## Mg17Mn3O25V5 (Cm)
r2SCAN+U results
shear modulus: 118 GPa
Young's modulus: 287 GPa

## Mn-cordierite (Al4Mn2O18Si5)
r2SCAN+U results
volume: 14 Å³ per atom
experiment: volume 13.19 Å³/atom (diffraction)

## CoMn6Os2 (C2/m)
DFT (r2SCAN) results
remark: the magnetic order is undecided
largest atomic moment: 3.43 μB
magnetisation: 0.00 T
size of the spin polarisation at Fermi level: 0.00 %
lead of parallel spins over the best other order: -152 meV per magnetic atom

## (021)-oriented B4C surface (Cmc21)
DFT (r2SCAN) results
remark: may be polar
surface energy: 3.2 J/m²

## Au2Ga3Al (P4/nmm), (102) surface
DFT (r2SCAN) results
work function: 4.4 eV

## B2 CoGa
DFT (r2SCAN) results
shear modulus: 93 GPa
Young's modulus: 238 GPa

## CrFeO4 (I41md)
r2SCAN+U results
net moment: 1.0 μB per atom

## Mg2O4Si (P-3m1)
DFT (r2SCAN) results
volume: 10 Å³ per atom
experiment: Mg2O4Si (Pnma): volume 10.37 Å³/atom (295 K, diffraction)

## La3O14PbW4 (C2/m)
r2SCAN+U results
volume: 14 Å³ per atom

## HgS3Te (P-1)
DFT (r2SCAN) results
density: 5.35 g/cm³
cohesive energy: 2.35 eV/atom

## RaTe (Cmcm)
DFT (r2SCAN) results
volume: 44 Å³ per atom

## C2Ca (P-1)
DFT (r2SCAN) results
calculated least direct gap: 1.21 eV

## HgIn4Se9Zn2 (C2), light: sun, lifetime: 1, gap: HSE06, bands: semilocal
a photovoltaic cell's simulation (drift-diffusion, with HSE06's gap and AMSET on r2SCAN's bands) results
cell efficiency in sunlight: 18.5 %
open-circuit voltage in sunlight: 0.97 V
short-circuit current per watt in sunlight: 235 mA/W
fill factor in sunlight: 81 %

## IrSc2 (Fd-3m)
DFT (r2SCAN) results
energy of formation: -0.8 eV per atom

## Ba3CaGeN4 (P213)
DFT (r2SCAN) results
density: 4.77 g/cm³
energy above competing phases: 228 meV/atom
cohesive energy: 4.02 eV/atom

## BLiO2 (Pca21)
DFT (r2SCAN) results
energy of formation: -2.6 eV per atom
experiment: BLiO2 (P21/c): formation enthalpy -1032.2 kJ/mol (298.15 K)